r2SCANh predicts that Mg2Ga2(CN2)5 (C2/c, #15) has a cell volume per atom of 11.1 Å³ per atom.
Boltzmann equation in PET-MAD, on a structure that the potential relaxed and DFT didn't predicts that Pb3LaP3Se3S9 (R3c, #161) (temperature: 300) has a fractional contribution of the wave-like channel to κph at T = 300 K from the BTE using a machine-learning potential (MLP) of 30.43 %, a four-phonon scattering fraction for heat-carrying phonons at 300 K (BTE, MLIP) of 9.5 %, a phonon mean free path at 50% cumulative lattice thermal conductivity at 300 K (BTE, machine-learning potential) of 23.7 nm, an a-axis lattice thermal conductivity at 300 K (BTE, machine-learned potential) of 0.43 W m⁻¹ K⁻¹, a lattice thermal conductivity along the b axis at 300 K from the Boltzmann transport equation with a machine-learning potential of 0.43 W m⁻¹ K⁻¹ and a lattice thermal conductivity along the c axis at 300 K (BTE, MLIP) of 0.49 W m⁻¹ K⁻¹.
PBEsol predicts that Ti3Cr4C7(01-15) (R-3m, #166) (NM calculation) has a surface energy γ of 2.84 J/m2.
HSE06 gives BiMgBeO2(AsO4) (P21/c, #14) a calculated smallest valence-to-conduction band separation at the same k-point of 4.78 eV, a D_calc of 5.92 g cm⁻³ and an energy relative to the most stable decomposition products of 64 meV atom⁻¹.
r²SCAN predicts that Nb3Mo2Tc3 (Pmmm, #47) has a net magnetization of 0.00 μB per atom.
r²SCAN predicts that CaNiCuP2(001) (P4/nmm, #129) (NM calculation) has a surface energy γ of 1.06 J/m2.
r²SCAN predicts that La3Th4N7 (R3) has a cell volume per atom of 17.8 Å³ per atom.
r²SCAN predicts that HfZrRuTe (P4/nmm) has a cell volume per atom of 19.9 Å³ per atom.
r2SCAN+U gives 2H-copper gallium oxide (P63/mmc, #194) a D_calc of 6.28 g cm⁻³ and an energy relative to the most stable decomposition products of -27 meV atom⁻¹. Experiment gives CuGaO2 (R-3m) a density of 6.034 g/cm³ (X-ray).
PBEsol gives Mg3Zr4N7 (Cmmm, #65) (wavelength: 1064, thickness: 10) a CIE a* of -3, a b* color value (+ yellow, − blue) of -6, a C* of 7, a solar-weighted absorptance of a planar surface of 66 %, a daylight transmittance at a film thickness of 10 nm of 62 % and a photon-energy span of the hyperbolic band of 0.69 eV.
r²SCAN predicts that Hf3CS2 (P63/mmc, #194) has a shear modulus μ of 123 GPa and a Young's modulus E of 299 GPa.
HSE06 predicts that Th3N4 (I-43d) has a calculated band-gap energy of 2.71 eV. In the lab, Th3N4 (R-3m) shows a band gap of 1.7 eV.